DFT (LDA) gives GaPO4 (I-4) a bulk elastic modulus of 26 GPa. PET-OMAD-S (machine-learned potential) predicts that Zn6PAs3 (R-3m) has a bulk elastic modulus of 72 GPa. AM05 predicts that PbGe (F-43m) has a bulk elastic modulus of 40 GPa. CHGNet 0.3.0 (machine-learned potential) predicts that TaV2MoO6 (R3) (remark: doubtful: it relaxed to a cell whose proportions differ from the given one's by over 8%) has a bulk elastic modulus of 102 GPa. rev-vdW-DF2 gives AlN (P63/mmc) (NiAs-type input structure) a bulk elastic modulus of 245 GPa. As measured, AlN (wurtzite, P63mc) has a bulk modulus of 208 GPa (powder, high-pressure XRD). MACE-MPA-0 (machine-learned potential) gives Be3CdS2Se2 (P3m1) (pressure: 8 GPa) a bulk elastic modulus of 102 GPa. rVV10 predicts that Mo3TiTe8 (P-6m2) has a bulk elastic modulus of 38 GPa. MACE-MPA-0 (machine-learned potential) predicts that NbFeBa2O6 (P4/mmm) (remark: not the ground state) has a bulk elastic modulus of 138 GPa. DFT-r2SCAN predicts that Zn2Cd2S3Se (P3m1) has a bulk elastic modulus of 64 GPa. PET-OMat-S (machine-learned potential) predicts that Pd5PtFe2 (P4/mmm) has a bulk elastic modulus of 154 GPa. PET-MAD-S 1.6 (machine-learned potential) predicts that Sn2Cu3Ag3 (Pm) has a bulk elastic modulus of 95 GPa. DFT (LDA) gives SnGe2SiO8 (C2/m) a bulk elastic modulus of 249 GPa.